At the DFT-r2SCAN level, La2Rh4Si4ON (P4/nmm, tetragonal) (2/2 superlattice) shows a density of states within about 0.4 eV of the Fermi level of 0.366 states/eV per atom.

According to DFT-r2SCAN, MgAsP (C222, orthorhombic) (2/2 superlattice) has a hole mass (harmonic mean over directions) of 0.342 m_e, a shear modulus (Hill average) of 22.73 GPa, a Young's modulus (Hill average) of 58.64 GPa, a Poisson's ratio (Hill average) of 0.290, a longitudinal speed of sound in a polycrystal of 4.928 km/s and a transverse speed of sound in a polycrystal of 2.680 km/s.

At the DFT-HSE06 level, B1 strontium monoxide shows a volume of 17.2 Å³/atom. Experimentally, it has a volume of 17.19 Å³/atom (298 K, diffraction).

At the r2SCAN+D3(BJ) level, ZrWSe4 (Cm, monoclinic) shows a density of 7.253 g/cm³, a mean distance to the nearest neighbour of 2.572 Å, a lattice constant a of 13.05 Å, a lattice constant b of 3.454 Å, a lattice constant c of 6.092 Å and a β of the conventional cell of 99.96 °.

At the DFT-PBEsol level, Y3GaN (Pm-3m) shows a formation energy of -1.10 eV/atom.

According to DFT-HSE06, Er2Ir3Ga (R-3m) has a density of states within about 0.4 eV of the Fermi level of 0.465 states/eV per atom, a spin polarisation near the Fermi level of 1.23 % and a largest spin moment on one atom of 3.035 μB.

According to DFT-r2SCAN, WC-type TaC (P-6m2) has a volume of 11.5 Å³/atom. Experiment gives TaC (Fm-3m) a volume of 11.04 Å³/atom (diffraction).

According to PET-OMat-S (machine-learned potential), YSiGe (I-4m2, tetragonal) (1/1 superlattice) has an elastic Debye temperature of 259.0 K.

According to DFT-PBEsol, Cu6TiIn (P2_1/m, monoclinic) (2/2 superlattice) has a volume of 13.0 Å³/atom.

At the vdW-DF2 level, HfTiFe3As2 (R3m, rhombohedral) (1/1 superlattice) (remark: doubtful: it includes the strain energy of another functional's geometry) shows a formation energy of -0.20 eV/atom.

At the DD-PBE0 level, tetragonal barium metatitanate shows a median energy of the optical transitions of 8.522 eV.

At the DFT-r2SCAN level, HfZr3Ti3In (P-6m2) (1 + 1 superlattice) shows a density of 7.121 g/cm³, a mean distance to the nearest neighbour of 3.048 Å, a lattice constant a of 6.229 Å, a lattice constant c of 4.932 Å, a mean distance from Zr to its 12 nearest neighbours of 3.085 Å and a mean distance from Ti to its 12 nearest neighbours of 3.083 Å.

At the DFT-r2SCAN level, Sc6HfZr (P-1) (2 + 2 superlattice) (remark: doubtful: the average over energy may be far from the value at the Fermi level itself, and can even change the other way) shows a density of states within about 0.4 eV of the Fermi level of 1.431 states/eV per atom.

At the DFT-r2SCAN level, Ba8PbGeP2 (P4/mmm, tetragonal) (2/2 superlattice) shows a formation energy of -0.83 eV/atom.

According to DFT-HSE06, BaMg2Pt (Cmcm, orthorhombic) (remark: doubtful: it includes the strain energy of another functional's geometry) has a formation energy of -0.63 eV/atom.

At the DFT-PBEsol level, TaMo3 (P4/mmm) shows a volume of 15.8 Å³/atom.

At the vdW-DF3-opt1 level, Ga2AlBP3Sb (P3m1, trigonal) (1/1 superlattice) shows a density of states within about 0.4 eV of the Fermi level of 0.154 states/eV per atom.

According to r2SCAN+SOC, SrAuZn (Pnma, orthorhombic) has a density of states within about 0.4 eV of the Fermi level of 0.538 states/eV per atom.

According to DFT-HSE06, ordered Sr0.5Ca0.5NbO3 (P4/mmm, tetragonal) (2/2 superlattice) has a theoretical band gap of 0.00 eV.

At the HISS level, wolframite-type MgWO4 (P2/c) shows a theoretical band gap of 5.72 eV. Experimentally, it has an optical gap of 4.17 eV (at an unstated temperature, by ultraviolet–visible spectroscopy, on a sample made by solid-state reaction).

At the rMS-RPBEl level, CsSbTe2 (R3m, rhombohedral) shows a formation energy of -0.51 eV/atom.

At the DFT-PBEsol level, Cr2B3 (Cmcm, orthorhombic) shows a formation energy of -0.48 eV/atom.

At the DFT-HSE06 level, Hf2CSe (R3m) shows a theoretical band gap of 0.00 eV.

According to DFT-HSE06, YPdAsP (P4/nmm, tetragonal) (remark: doubtful: it includes the strain energy of another functional's geometry) has a formation energy of -1.04 eV/atom.

At the DFT (LDA) level, ScTi3P2 (I4mm, tetragonal) (remark: doubtful: it includes the strain energy of another functional's geometry) shows a formation energy of -1.19 eV/atom.

According to rev-vdW-DF2, a sheet of Ga2TeSe (two layers, turned 180°, Se over a hollow) (remark: doubtful) has an ionization potential of 5.02 eV.

According to DFT-HSE06, MoSi2-type Au2Al (I4/mmm, tetragonal) has a density of states within about 0.4 eV of the Fermi level of 0.203 states/eV per atom.

According to DFT-PBEsol, HfRh2AsP (P3m1, trigonal) (3/3 superlattice) has a density of states within about 0.4 eV of the Fermi level of 0.501 states/eV per atom.

According to N12-SX, an ultrathin sheet of boron monoselenide (BSe) (double layer, interlayer rotation 180°, Se at the B top site) has a theoretical smallest direct gap of 4.041 eV.

At the optB88-vdW level, ordered BaMo0.5W0.5O4 (I-4, tetragonal) (1/1 superlattice) shows a theoretical band gap of 4.17 eV.

According to DFT-HSE06, GdScCu4 (Pmma) (1 + 1 superlattice) has a formation energy of -0.18 eV/atom.

At the DFT-PBEsol level, Y2MnRh2 (Immm, orthorhombic) shows a density of states within about 0.4 eV of the Fermi level of 0.830 states/eV per atom, a spin polarisation near the Fermi level of -23.32 % and a largest spin moment on one atom of 3.398 μB.